When TiRa₂O₄ in P2₁/c is calculated with DFT (r2SCAN), the volume is 19.0 Å³/atom. In the lab, MgNaBO3 (C2/c) shows a volume of 10.02 Å³/atom (295 K, diffraction). We ran DFT (r2SCAN) on MgNaBO₃ in C2/m and found that its volume is 9.9 Å³/atom. When BaNa₂SiO₄ in I4̄2m is calculated with DFT-PBEsol, the volume is 13.9 Å³/atom. We ran DFT (r2SCAN) on CuGa in P213 and found that its volume is 13.6 Å³/atom. When GaCd₂YS₄ in P3̄m1 is calculated with hybrid DFT (HSE06), the volume is 24.8 Å³/atom. We ran DFT (r2SCAN) on LiAsP₂O₇ in P1 and found that its volume is 12.0 Å³/atom. When TaKSiO₅ in Pba2 is calculated with DFT (r2SCAN), the volume is 13.5 Å³/atom. We ran DFT (r2SCAN) on LaPb2 in Cmmm and found that its volume is 31.3 Å³/atom. When PdAgCs₂I₅ in Pmm2 is calculated with r2SCAN+rVV10, the volume is 40.8 Å³/atom. When HgLi₉ in P4/mmm is calculated with DFT (r2SCAN), the volume is 20.0 Å³/atom. We ran r2SCAN+D4 on yttrium carbodiimide in C2/m and found that its volume is 12.6 Å³/atom. Experiment gives ScGa (Cmcm) a volume of 19.98 Å³/atom (diffraction). When ScGa in Cmcm is calculated with DFT-PBEsol, the volume is 19.4 Å³/atom.